Simulation summary

Q: What does GGA-PBE give for Li2Ag3In3 in Cm ((001) biaxial strain, ε = +3%)?
A: The calculated density is 7.066 g/cm³, the average nearest-neighbor distance ⟨dNN⟩ is 2.862 angstrom, the minimum distance from In to its nearest neighbors is 2.814 angstrom and the lattice strain perpendicular to the (001) planes is -2.103 %.

Experimentally, CdCl2 (R-3m) has a band gap of 6.4 eV (single crystal, near-normal-incidence reflectance).
Task: estimate the r2SCAN+rVV10 result for CdCl2 in R-3m.
Answer: theoretical energy band gap 4.05 eV

Q: What does PET-MAD-S 1.6 (machine-learned potential) give for WMo3 in Pmma (+2.4% uniaxial strain along [001])?
A: The strain energy per atom is 7.660 meV atom⁻¹ and the longitudinal stress in uniaxial tension (+) or compression (−) is 6.428 GPa.

Task: estimate the PBE+D3(BJ) result for CuInGeSe4 in I-4 (+2% biaxial strain in the (001) plane, other dimensions held).
Answer: strain energy per atom 4.667 meV atom⁻¹ and average in-plane stress (σxx + σyy)/2 (tensile > 0) 1.411 GPa

Q: What does MACE-MPA-0 (machine-learned potential) give for TiSn3S6Se2 in Cm?
A: The bulk modulus K is 37 GPa.

As measured, TiO2 (I41/amd) has a band gap of 3.25 eV (anatase).
Q: What does HSEsol give for anatase (TiO2)?
A: The theoretical energy band gap is 3.51 eV.

Task: estimate the SevenNet-l3i5 (machine-learned potential) result for GeYSbS4 in I-4m2.
Answer: ΔEf -0.82 eV atom⁻¹

Q: What does GGA-PBE give for Ru2C3 in P6_3/mmc?
A: The volume is 9.3 A^3/atom.

Measurements on TiS2 (P-3m1) find a bulk modulus of 45.9 GPa.
Task: estimate the DFT-LDA result for TiS2 in P6_3/mmc.
Answer: bulk modulus K 58 GPa

As measured, NbP (I41md) has a = 3.34, c = 11.408 Å (β) and a density of 6.5 g/cm³ (tetragonal, 298 K).
Task: estimate the GGA-PBE result for NbP in I4_1md.
Answer: a 3.342 angstrom, cell length c 11.45 angstrom, calculated density 6.438 g/cm³, average nearest-neighbor distance ⟨dNN⟩ 2.542 angstrom, minimum distance from Nb to its nearest neighbors 2.542 angstrom and first-shell Nb bond distance (max.) 2.545 angstrom

Q: What does revPBE+D3(BJ) give for rock-salt InSe in Fm-3m?
A: The volume is 24.5 A^3/atom.

Q: What does SevenNet-0 (machine-learned potential) give for NiSb2O6 in P-31m (on the lattice of NiAs2O6)?
A: The isotropic shear modulus μ (Hill approximation) is 72.26 GPa, the VRH-averaged elastic modulus E is 199.7 GPa, the C11 is 476.5 GPa, the C12 is 343.2 GPa, the C13 is 206.8 GPa and the C33 is 277.9 GPa.

Q: What does PET-OMat-S (machine-learned potential) give for Mn3PtN in P-4m2 ((001) biaxial strain, ε = -2.4%) (remark: doubtful)?
A: The strain energy per atom is 9.673 meV atom⁻¹ and the average in-plane stress (σxx + σyy)/2 (tensile > 0) is -5.055 GPa.

Task: estimate the r²SCAN result for AlInGa4P4As2 in Cm (remark: doubtful).
Answer: average electron effective mass 0.30 m₀

Task: estimate the GGA-PBEsol result for alpha-Sn2P2O7 ((001) biaxial strain, ε = -1%).
Answer: strain energy per atom 1.190 meV atom⁻¹ and average in-plane stress (σxx + σyy)/2 (tensile > 0) -0.868 GPa

Q: What does GGA-PBE give for cubic LaAlO3 in Pm-3m (-2% biaxial strain in the (001) plane)?
A: The strain energy per atom is 10.95 meV atom⁻¹ and the average in-plane stress (σxx + σyy)/2 (tensile > 0) is -8.036 GPa.

Q: What does DFT-LDA give for MgSnZn2O4 in Cm (+4.5% uniaxial deformation along [001])?
A: The volume is 12.2 A^3/atom.

Task: estimate the PBE0 result for Li2TaNbO6 in R3 (external pressure of 6 GPa).
Answer: theoretical lowest direct band-gap energy E_dir 5.873 eV

Q: What does revPBE give for ScPb2SbO6 in P4/mmm?
A: The theoretical energy band gap is 2.21 eV.

When BaS (Fm-3m) is measured, the band gap is 3.88 eV.
Task: estimate the LDA (VWN) result for rock-salt BaS in Fm-3m.
Answer: theoretical energy band gap 1.99 eV

Task: estimate the PET-OMat-S (machine-learned potential) result for CaZrNi6B in P4mm.
Answer: volume 12.9 A^3/atom

Task: estimate the GGA-PBE result for Cd2AsCl in P3m1 ((0001) biaxial strain, ε = -2.4%).
Answer: volume 30.3 A^3/atom

Task: estimate the optB86b-vdW result for an ultrathin sheet of InOCl.
Answer: E_vac − E_CBM 5.01 eV

Q: What does GGA-PBE give for HgCdZn2O4 in P3m1?
A: The volume is 14.9 A^3/atom.